DFT results

InLuN2 in I41/amd, tetragonal by LDA (remark: doubtful) -> directionally averaged hole effective mass (harmonic mean) 0.753 m_e
AlPdSb in F-43m, cubic by r²SCAN -> ΔE_f -0.45 eV atom⁻¹
Al2GaN3 in Imm2, orthorhombic, at 5 GPa by r²SCAN -> volume 10.5 Å^3/atom
AlCoMn2 in F-43m, cubic, +1.5% shear strain between [110] and [001] by r²SCAN -> total energy per atom referenced to zero strain 1.072 meV/atom, τ_shear 1.803 GPa
Ni2Pt3Ru in P3m1, trigonal by r²SCAN -> volume 13.8 Å^3/atom
InTi4C2P in P-6m2, hexagonal by HISS -> average DOS within approximately ±0.2 eV of the Fermi level 0.360 states/eV per atom
WTaSi2C4 in P3m1, trigonal by AM05 -> volume 11.7 Å^3/atom
PdPtSb2 in P-3m1 by r²SCAN+SOC -> volume 20.8 Å^3/atom
Mg2GeSiAs4 in I-4, tetragonal by LDA -> volume 23.4 Å^3/atom
wurtzite InN in P63mc, -1.6% uniaxial strain along [11-20] by HSE06 -> volume 15.4 Å^3/atom [expt.: unstrained InN (P63mc): volume 15.39 Å³/atom (diffraction)]
NiAg2GeS4 in I-4, tetragonal by r²SCAN -> net magnetization 0.25 μB/atom
Al3GaAs2Sb2 in P3m1, trigonal by HISS+SOC -> volume 25.7 Å^3/atom
CoAuNa2O4 in Pm, monoclinic by r²SCAN -> volume 13.8 Å^3/atom
27R-SiC in R3m, rhombohedral, +2% uniaxial strain along [0001], other dimensions held by PBEsol -> low-frequency dielectric constant 10.7 [expt.: unstrained SiC (phase not stated): static permittivity 9.6 (table mostly at 300 K)]
AlInS3 in R32, rhombohedral by PBEsol -> directionally averaged hole effective mass (harmonic mean) 0.653 m_e, Voigt–Reuss–Hill shear modulus 36.38 GPa, E_VRH 96.34 GPa, C11 149.9 GPa, C12 76.79 GPa
Bi2Au3NaKCs in R3m, rhombohedral by LDA (VWN) -> directionally averaged hole effective mass (harmonic mean) 0.248 m_e